Calculated properties

CHGNet 0.3.0 (machine-learned potential) run on NiAs-type NbS, +1% biaxial strain in the (0001) plane (remark: without LO-TO splitting) finished: highest optical phonon frequency at Γ = 231 cm^-1
DFT (PBEsol) run on Ti3Nb2Cr3N8 (space group Pm) finished: lattice parameter a = 5.216 Å, cell length b = 2.989 Å, c-axis lattice parameter = 9.685 Å, mass density = 6.682 g/cm3, ⟨dNN⟩ = 2.067 Å, lattice angle β of the conventional cell = 100.5 °
DFT (r2SCAN) run on L12 Ni3Fe finished: near-Fermi-level density of states (DOS, window half-width ≈ 0.2 eV) = 0.569 states/eV per atom, average band velocity magnitude at EF = 4.033 10⁵ m/s, spin polarization near the Fermi level = -56.11 %, maximum site-projected spin moment = 3.154 μ_B [experiment: ordered moment = 3.1 μB (single crystal, for Fe, 300 K, atomically ordered, neutron scattering)]
r2SCAN+rVV10 run on Mo2S3Se (space group Pmm2) (remark: doubtful) finished: electron effective mass = 0.73 m0
DFT (PBE) run on La3TaO7 (space group Cmmm) (remark: doubtful) finished: electron effective mass = 0.89 m0
DFT (PBE) run on Cd3ZnS2Se2 (space group Pm), +1.5% uniaxial strain along [010] finished: electron effective mass = 0.09 m0
PET-MAD-S 1.6 (machine-learned potential) run on Lu4PN3 (space group Pm-3m) finished: E_f = -1.76 eV per atom
DFT (PBEsol) run on HfTiO4 (space group P-421m) finished: E_f = -3.37 eV per atom [experiment: HfTiO4 (orthorhombic alpha-PbO2 type, disordered, Pbcn): formation enthalpy = -2034 kJ/mol, or -3.513 eV/atom (powder, 298 K, oxide-melt solution calorimetry with tabulated oxide enthalpies)]
rigid-ion Morse (force field) run on Ca2ZrTiO6 (space group I4/m) (remark: without LO-TO splitting) finished: highest optical phonon frequency at Γ = 934 cm^-1
DFT (r2SCAN) run on half-Heusler YNiBi (space group F-43m) finished: bulk modulus K = 87 GPa
MACE-MPA-0 (machine-learned potential) run on Mn2GaAl2Ge (space group P4mm), -0.8% biaxial strain in the (001) plane finished: volume = 14.8 Å³/atom
PW91 run on SrAu2 (space group P6/mmm) finished: near-Fermi-level density of states (DOS, window half-width ≈ 0.2 eV) = 0.318 states/eV per atom, average band velocity magnitude at EF = 8.168 10⁵ m/s